First-principles data

formula  symmetry  case  observed  functional  remark  result
Na$_3$SbSe$_3$  #198  neutral Se-on-Sb antisite defect, periodic cell with 28 atoms  -  LDA  -  calculated largest gap near E$_F$ 0.739 eV; calculated energy of the lowest unoccupied state relative to the highest occupied state 0.034 eV
gallium aluminum nitride GaAlN$_2$  #156  Al-site Mg (site 2 of 2), 1 of 8 replaced  -  HSE06  -  calculated largest gap near E$_F$ 3.715 eV; calculated energy of the lowest unoccupied state relative to the highest occupied state 0.000 eV; net magnetic moment of the simulation cell (spin only) 1 μ_B; largest single-site spin moment (m$_{max}$) 0.184 μ_B
CuCNSe  #160  Se-site P, 1 of 8 replaced  -  PBEsol  -  calculated largest gap near E$_F$ 1.691 eV; calculated energy of the lowest unoccupied state relative to the highest occupied state 0.000 eV
magnesium zinc oxide MgZn$_5$O$_6$  #156  neutral O vacancy (site 1 of 6), periodic cell with 36 atoms  -  PBE  -  calculated largest gap near E$_F$ 1.128 eV; calculated energy of the lowest unoccupied state relative to the highest occupied state 1.128 eV
Mo$_4$SeS$_7$  #8  neutral S vacancy (site 4 of 7), periodic cell with 24 atoms  -  HSE06@PBE  -  calculated largest gap near E$_F$ 0.649 eV; calculated energy of the lowest unoccupied state relative to the highest occupied state 0.649 eV
aluminum tantalum niobium oxide Al$_2$TaNbO$_8$  #8  neutral Al vacancy (site 1 of 2), periodic cell with 36 atoms  -  PBE  -  calculated largest gap near E$_F$ 3.308 eV; calculated energy of the lowest unoccupied state relative to the highest occupied state 0.030 eV
Zn$_2$SSe  #156  Zn-site Al (site 3 of 6), 5.56% Al-doped  -  r²SCAN  -  calculated largest gap near E$_F$ 1.827 eV; calculated energy of the lowest unoccupied state relative to the highest occupied state 0.000 eV
indium scandium zinc oxide InScZnO$_4$  #160  neutral F in an interstitial position, periodic cell with 28 atoms  -  PBEsol  doubtful: the moment doesn't fit the electron count, so bands are partly filled on this k-mesh  calculated largest gap near E$_F$ 1.914 eV; calculated energy of the lowest unoccupied state relative to the highest occupied state 0.000 eV
mercury magnesium sulfide HgMgS$_2$  #156  -  -  PBE  doubtful  calculated largest gap near E$_F$ 0.718 eV; calculated energy of the lowest unoccupied state relative to the highest occupied state 0.718 eV
sphalerite-type cadmium(II) selenide  -  -  band gap = 1.71 eV (zinc blende)  AM05  -  calculated largest gap near E$_F$ 0.477 eV; calculated energy of the lowest unoccupied state relative to the highest occupied state 0.477 eV
zirconium titanate  #13  Zr-site Hf, 1 of 6 replaced  undoped ZrTiO4 (alloy, Pbcn): band gap = 3.65 eV (diffuse reflectance at room temperature)  HSE06  -  calculated largest gap near E$_F$ 4.454 eV; calculated energy of the lowest unoccupied state relative to the highest occupied state 4.454 eV
magnesium thioindate  #141  S-site Se, 1 of 16 replaced  -  HSE06  -  calculated largest gap near E$_F$ 2.580 eV; calculated energy of the lowest unoccupied state relative to the highest occupied state 2.580 eV